r2SCAN+D4 gives In2Bi2Se5 (No. 164) (remark: doubtful: it includes the strain energy of another functional's geometry) a heat of formation of -0.5 eV atom⁻¹.
MN12-SX predicts that Al2B4N3P3 (No. 21) (uniaxial strain ε = -1.5% along [100]) has a calculated lowest direct band-gap energy E_dir of 1.457 eV.
HSE06 predicts that CuIn2PSe2 (No. 119) (P = 4 GPa) has a calculated lowest direct band-gap energy E_dir of 1.030 eV.
r2SCAN predicts that wurtzite-derived beta-copper gallium oxide has an atomic volume of 12 Å^3/atom. In the lab, it shows a volume of 11.90 Å³/atom (293 K, diffraction).
PBEsol gives K2InBiI6 (No. 146) a C33 of 14.38 GPa, a C44 of 7.27 GPa, a highest Γ-point phonon frequency of the simulation cell of 106.9 1/cm, a ν (Hill average) of 0.360, a polycrystalline longitudinal elastic wave velocity vl of 2.120 km/s and a shear sound speed (polycrystalline) of 0.992 km/s.
PBEsol gives HfZrO (No. 156) a C13 of 121.9 GPa, a C33 of 310.1 GPa, a C44 of 105.1 GPa, a direction-averaged Drude plasma frequency of 4.114 eV, a basal-plane Drude plasma energy ħω_p of 3.328 eV and a Drude ħω_p (c-axis component) of 5.351 eV.
PBEsol predicts that Sc6In2O (No. 225) has a lowest ω_opt(Γ) (< 0 if imaginary) of 104.6 1/cm, an electron-phonon coupling parameter of 0.332 and a conduction-electron mean free path at 300 K of 4.116 nm.
PBEsol gives chalcopyrite copper indium sulfide a lowest ω_opt(Γ) (< 0 if imaginary) of 72.39 1/cm.
PET-OMat-S+D3(BJ) (machine-learned potential) gives ordered Mg0.75Cd0.25O (No. 47) an atomic volume of 10 Å^3/atom.
SCAN predicts that ordered PbCdS1.5Te0.5 (No. 8) has an effective mass of electrons of 0.26 m0.
PBEsol+DMFT gives Ta2MoSi6 (No. 21) a long-time d-shell moment in the paramagnet (maximum over sites) of 0.083 Bohr magnetons, a largest instantaneous d-shell moment m_inst of 1.708 Bohr magnetons and a quasiparticle mass renormalisation of 1.025.
HSE06 gives Y2Se3 (R-3c) a K0 of 63 GPa.
PBEsol gives Tl2PdHgBr6 (No. 12) an atomic volume of 31 Å^3/atom.
HSE06 gives Au3BiSe4 (No. 12) (cell parameters taken from Ag3BiSe4) a mean density of states in a window of roughly ±0.2 eV centred on EF of 0.141 states/eV per atom.
r2SCAN predicts that RbAlBr5Cl (P1) has a ⟨dNN⟩ for Cl of 2.137 Å.
r2SCAN+rVV10 gives Sc2AuO2 (No. 139) a heat of formation of -2.8 eV atom⁻¹.
r2SCAN+D3(BJ) predicts that Sr3SSe2 (P-3m1) (at 0.5 GPa) has a calculated band-gap energy of 2.6 eV.
optB88-vdW gives BaPbTe2 (No. 166) a heat of formation of -1.2 eV atom⁻¹.
r2SCAN predicts that ordered K0.5Na0.5O3At (No. 146) has an atomic volume of 16 Å^3/atom.
r2SCAN gives MgGaAlS2Te2 (No. 1) a mass density of 3.809 g/cm^3, an average nearest-neighbor distance of 2.404 Å, a lattice parameter a of 5.806 Å, a b of 5.995 Å, a lattice parameter c of 6.744 Å and a mean S–neighbor distance (3 nearest neighbors) of 2.356 Å.
r2SCAN predicts that BaRh2B2 (I4/mmm) has a heat of formation of -0.6 eV atom⁻¹.
r2SCAN predicts that HfNi2Si2 (Fmmm) has a lattice parameter a of 5.265 Å, a b of 5.269 Å, a lattice parameter c of 9.618 Å, a mass density of 8.763 g/cm^3, an average nearest-neighbor distance of 2.371 Å and a mean Hf–neighbor distance (16 nearest neighbors) of 2.958 Å.
r2SCAN predicts that CrNiO3 (No. 148) has an atomic volume of 9 Å^3/atom.
r2SCAN predicts that W2Ru3Pt3 (No. 187) has an atomic volume of 15 Å^3/atom.